Calculated properties

Calculations on NbO4W (space group Cmmm) (P = 10 GPa) with DFT (PBEsol) yield a mean atomic volume of 11.0 Å3/atom.

With DFT (LDA), we obtain for Al6TaTi (space group Cmmm) ((001)-plane biaxial strain: -3%) a mean atomic volume of 14.4 Å3/atom.

Calculations on O6Pb2SnTi (space group R3m) with DFT (PBE) yield a mean atomic volume of 13.5 Å3/atom.

Calculations on ordered Ge0.25Si0.75C (space group P3m1) (-1.5% [0001] uniaxial strain) with GFN1-xTB (tight binding) yield a mean atomic volume of 11.4 Å3/atom.

With DFT (r2SCAN), we obtain for CuZr3 (space group Pm-3m) a mean atomic volume of 19.9 Å3/atom.

Calculations on ordered RuGe0.75Si0.25 (space group R3) with SevenNet-0+D3(BJ) (machine-learned potential) yield a mean atomic volume of 13.7 Å3/atom.

With PET-OMat-S (machine-learned potential), we obtain for ordered Na0.5Li0.5TaO3 (space group R32) (+4.5% [1-100] uniaxial strain) a mean atomic volume of 11.9 Å3/atom.

With SevenNet-l3i5+D3(BJ) (machine-learned potential), we obtain for CO8Si3 (space group R3m) a mean atomic volume of 15.2 Å3/atom.

Calculations on FeS4Sb2 (space group Pnma) (P = 6 GPa) with DFT (PBEsol) (remark: doubtful) yield a mean atomic volume of 17.5 Å3/atom. Experiment gives FeS4Sb2 (Pnma) at ambient pressure a volume of 21.77 Å³/atom (diffraction).

Calculations on tetragonal perovskite BaO3Ti ((001)-plane biaxial strain: -0.75%) with rigid-ion Morse (force field) (remark: doubtful) yield a mean atomic volume of 12.7 Å3/atom. As measured, unstrained BaO3Ti (P4mm) has a volume of 12.85 Å³/atom (diffraction).

Calculations on Cu2O (space group Pn-3m) with revPBE yield a mean atomic volume of 13.6 Å3/atom. Experimentally, Cu2O (Pn-3m) has a volume of 12.96 Å³/atom (diffraction).

Calculations on AlGa3N3Sb (space group Pmm2) with PET-MAD-S 1.6 (machine-learned potential) (remark: doubtful: it relaxed to a cell whose proportions differ from the given one's by over 8%) yield a mean atomic volume of 17.2 Å3/atom.

Calculations on ordered InP0.2As0.2Sb0.6 (space group R3m) with PET-MAD-S 1.6 (machine-learned potential) yield a mean atomic volume of 31.7 Å3/atom.

With PET-OMAD-S (machine-learned potential), we obtain for ordered SrHf0.5Ti0.5O3 (space group P4/mmm) ((001)-plane biaxial strain: -2%) a mean atomic volume of 12.4 Å3/atom.

With PBE+D3(BJ), we obtain for In8TeSSe6 (space group Cm) a mean atomic volume of 29.7 Å3/atom.

With DFT (r2SCAN), we obtain for ordered In0.625Ga0.125Al0.25N (space group Cm) ((001)-plane biaxial strain: -2.4%) a mean atomic volume of 13.2 Å3/atom.

Calculations on CdGeH2O4 (space group Pm) with MACE-MPA-0 (machine-learned potential) yield a mean atomic volume of 9.4 Å3/atom.

Calculations on P3Sr4 (space group I-43d) with PET-OMat-S (machine-learned potential) yield a mean atomic volume of 28.7 Å3/atom.

Calculations on Co3O6Pd2Pt (space group C2/m) (P = 5 GPa) with PET-OMAD-S (machine-learned potential) yield a mean atomic volume of 9.8 Å3/atom.

With MACE-MPA-0 (machine-learned potential), we obtain for GeO3Sn (space group Pm-3m) a mean atomic volume of 13.2 Å3/atom.

With DFT (PBE), we obtain for ZrTaC2 (space group P4/mmm) a mean atomic volume of 12.0 Å3/atom.

Calculations on CSi (space group P63mc) (P63mc starting geometry (form 1)) with DFT (LDA) yield a mean atomic volume of 10.1 Å3/atom. Measurements on CSi (R3m) find a volume of 10.33 Å³/atom (diffraction).

Calculations on AlO4Ta (space group P-4m2) with CHGNet 0.3.0 (machine-learned potential) yield a mean atomic volume of 10.3 Å3/atom. As measured, AlO4Ta (C2/m) has a volume of 11.73 Å³/atom (diffraction).

Calculations on CuInO8W2 (space group P2) (+1% [001] uniaxial strain) with PET-OMAD-S+D3(BJ) (machine-learned potential) yield a mean atomic volume of 11.4 Å3/atom. As measured, unstrained CuInO8W2 (C2/c) has a volume of 11.68 Å³/atom (diffraction).

Calculations on bct Sn (space group I4/mmm) with PET-OMat-S (machine-learned potential) (remark: doubtful: it relaxed to a cell whose proportions differ from the given one's by over 8%) yield a mean atomic volume of 27.9 Å3/atom. In experiments on it, the volume is 29.51 Å³/atom (diffraction).

Calculations on Ca3O6PtV (space group R-3c) with PBE+U yield a mean atomic volume of 12.7 Å3/atom.

Calculations on Cu2MnSn (space group Cmcm) with DFT (r2SCAN) yield a mean atomic volume of 15.0 Å3/atom. When Cu2MnSn (Fm-3m) is measured, the volume is 14.72 Å³/atom (diffraction).

Calculations on GaB5P3As3 (space group P3m1) (+0.5% uniaxial strain along [0001]) with DFT (PBEsol) yield a mean atomic volume of 13.8 Å3/atom.

Calculations on HgY (space group Pm-3m) with RPBE yield a mean atomic volume of 26.8 Å3/atom. In experiments on it, the volume is 24.92 Å³/atom (diffraction).

With DFT (LDA), we obtain for ordered In0.5Ga0.5N (space group P3m1) ((10-10)-plane biaxial strain: -1%) a mean atomic volume of 13.0 Å3/atom.

Calculations on ordered HgSe0.5Te0.5 (space group R3m) (-2% [0001] uniaxial strain) with DFT (PBE) yield a mean atomic volume of 33.4 Å3/atom.

With PET-MAD-S 1.6 (machine-learned potential), we obtain for Se3W (space group P4/ncc) a mean atomic volume of 28.4 Å3/atom.